With LDA (VWN), we obtain for B20 MnSi (P213) a net spin moment of 0.46 μ_B/atom. In experiments on it, the saturation moment per atom is 0.2 μB (cubic B20, single crystal, SQUID magnetometry).
Calculations on CoNi<sub>2</sub> (Cmcm) with LDA (VWN) yield a net spin moment of 0.97 μ_B/atom.
Calculations on BaSrCo4O8 (P-31m) with r²SCAN (remark: not the ground state) yield a net spin moment of 1.14 μ_B/atom.
Calculations on HfCr2N (Amm2) with r²SCAN (remark: doubtful) yield a net spin moment of 0.26 μ_B/atom.
Calculations on Mg<sub>4</sub>MnPd<sub>5</sub> (P4/mmm) with r²SCAN (remark: not the ground state) yield a net spin moment of 0.46 μ_B/atom.
With HISS, we obtain for MnRu4Pb3 (I4/mmm) (+1.6% biaxial strain in the (001) plane) a net spin moment of 0.00 μ_B/atom.
With HSE, we obtain for IrTl<sub>2</sub>SbO<sub>8</sub> (Cmmm) a net spin moment of 0.17 μ_B/atom.
Calculations on C<sub>14</sub>H<sub>24</sub>CoN<sub>2</sub>O<sub>15</sub>As<sub>4</sub> (C2/c) (on the lattice of C14H24CoN2O15P4) with optB88-vdW+U yield a net spin moment of 0.05 μ_B/atom.
With optB88-vdW, we obtain for NiCu (Pm-3m) a net spin moment of 0.08 μ_B/atom.
With TM, we obtain for CrRh2Se4 (C2/m) (spins parallel) a net spin moment of 0.47 μ_B/atom.
With r²SCAN, we obtain for Ga9Mn3Y (No. 12) (same cell size and shape as YMn3Al9) a net spin moment of 0.54 μ_B/atom.
With rVV10, we obtain for C<sub>6</sub>H<sub>18</sub>Cr<sub>2</sub>N<sub>12</sub> (R-3) (at 4 GPa) a net spin moment of 0.16 μ_B/atom.